Q: What does hybrid DFT (HSE06) give for Fe substituting for In (site 1 of 8) in In2PAs (Cm) (1 in 16) (remark: doubtful: it includes the strain energy of another functional's geometry)?
A: The substitution energy E_sub is 1.11 eV.

Q: What does hybrid DFT (HSE06) give for a neutral scandium vacancy (15-fold site) in IrSc3O (Cmcm, #63) (30-atom supercell, elemental reference states) (remark: doubtful: it includes the strain energy of another functional's geometry)?
A: The E_form is 2.46 eV.

Q: What does DFT (PBEsol) give for a neutral yttrium vacancy in InZnY2 (Fm-3m, #225) (calculated in a cell of 32 atoms)?
A: The near-Fermi-level density of states (DOS, window half-width ≈ 0.4 eV) is 0.722 states/eV per atom.

Task: estimate the hybrid DFT (HSE06) result for cadmium replacing aluminum in Al8Cu3Ru (Pm-3m, #221) (1/32 substitution).
Answer: near-Fermi-level density of states (DOS, window half-width ≈ 0.4 eV) 0.316 states/eV per atom

Task: estimate the rev-vdW-DF2 result for neutral platinum on the tin site in Sn2InPt9 (P4/mmm, #123) (calculated in a cell of 24 atoms).
Answer: near-Fermi-level density of states (DOS, window half-width ≈ 0.4 eV) 0.794 states/eV per atom

Task: estimate the DFT (r2SCAN) result for the (010) surface of V2Se3 (Cm, #8) (thickness t = 15.5 Å).
Answer: near-Fermi-level density of states (DOS, window half-width ≈ 0.2 eV) 0.266 states/eV per atom, spin polarization near the Fermi level 99.90 % and highest spin moment of any atom 2.190 Bohr magnetons

Q: What does LAK give for full-Heusler FeCo2Si?
A: The near-Fermi-level density of states (DOS, window half-width ≈ 0.4 eV) is 0.161 states/eV per atom, the spin polarization near the Fermi level is 84.30 % and the highest spin moment of any atom is 3.144 Bohr magnetons.
Experimentally, it has an ordered moment of 2.6 μB (L2_1 full Heusler, for Fe, 300 K, XMCD at L2).

Q: What does hybrid DFT (HSE06) give for Cl substituting for O (site 2 of 2) in TiSn2O6 (P42/mnm) (1 in 24)?
A: The calculated largest Eg near the Fermi energy is 2.427 eV, the calculated E_LUMO − E_HOMO is 1.073 eV, the total spin magnetic moment of the cell is 1 Bohr magnetons and the highest spin moment of any atom is 0.751 Bohr magnetons.

Q: What does PET-OMat-S+D3(BJ) (machine-learned potential) give for HgCdTe2 (P21/c, #14)?
A: The average volume per atom is 32.3 Å3/atom.

Task: estimate the DFT (PBEsol) result for the (100) surface of Cr3Zn2O8 (C2/m, #12) (thickness t = 9.5 Å).
Answer: vacuum work function 5.30 eV

Q: What does DFT (PBEsol) give for GaHf2C (R-3m, #166)?
A: The near-Fermi-level density of states (DOS, window half-width ≈ 0.4 eV) is 0.320 states/eV per atom.

Q: What does HISS give for La8P3NS3 (R-3m, #166)?
A: The near-Fermi-level density of states (DOS, window half-width ≈ 0.4 eV) is 0.504 states/eV per atom.

Task: estimate the hybrid DFT (HSE06) result for Zn2Sc2O5 (P-3m1, #164).
Answer: average volume per atom 12.4 Å3/atom

Q: What does hybrid DFT (HSE06) give for the (110) surface of Al2RhIr (Fm-3m, #225) (thickness t = 8.4 Å)?
A: The near-Fermi-level density of states (DOS, window half-width ≈ 0.2 eV) is 0.338 states/eV per atom.

Task: estimate the DFT (PBEsol) result for Rh5Ta4 (I4/mmm, #139) (remark: doubtful: the cell is unstable against strain in DFT).
Answer: stiffness matrix element C11 145.1 GPa, stiffness matrix element C12 442.4 GPa, stiffness matrix element C13 220.0 GPa, stiffness matrix element C33 325.5 GPa and stiffness matrix element C44 155.1 GPa

Task: estimate the DFT (LDA) result for hydrogen replacing oxygen in NbO (Pm-3m, #221) (1/12 substitution).
Answer: near-Fermi-level density of states (DOS, window half-width ≈ 0.4 eV) 0.396 states/eV per atom

Q: What does DFT (PBEsol) give for the (11-20) surface of AlZnSrBa (R3m, #160) (thickness t = 4.5 Å)?
A: The near-Fermi-level density of states (DOS, window half-width ≈ 0.2 eV) is 1.102 states/eV per atom.

Task: estimate the rigid-ion Morse (force field) result for TiMgO3 (P-1, #2).
Answer: incompressibility 73 GPa
When TiMgO3 (R-3) is measured, the bulk modulus is 161 GPa (single crystal, high-pressure single-crystal X-ray diffraction).

Q: What does DFT (r2SCAN) give for La substituting for Ba in BaAgBi (P63/mmc) (1 in 8)?
A: The unit-cell edge length a is 4.992 Å, the unit-cell edge length c is 9.088 Å, the average bond length at the dopant site (12 nearest neighbors) is 3.594 Å and the volume change per atom is -2.266 %.

Task: estimate the DFT (PBEsol) result for InMgLiO3 (Imm2, #44) (remark: doubtful).
Answer: mh* (harmonic average over directions) 1.145 m_e

Task: estimate the SCAN+rVV10 result for tungsten replacing silicon (site 1 of 5) in SiC (P3m1, #156) (1/20 substitution) (remark: doubtful: it includes the strain energy of another functional's geometry).
Answer: substitution energy E_sub 4.93 eV

Task: estimate the DFT (PBEsol) result for a neutral Li interstitial in PbFCl-type CeOCl (P4/nmm) (24-atom cell).
Answer: maximum atomic displacement in the host lattice 0.047 Å

Q: What does hybrid DFT (HSE06) give for bromine replacing chlorine in a sheet of SbSeCl (1/12 substitution) (remark: doubtful)?
A: The ionization potential (IP) is 6.31 eV.

Task: estimate the DFT (PBEsol) result for a thin film exposing the (10-11) face of ZrB2 (thickness of about 13 Å, with substitution of the outermost Zr by Ta).
Answer: vacuum work function 4.61 eV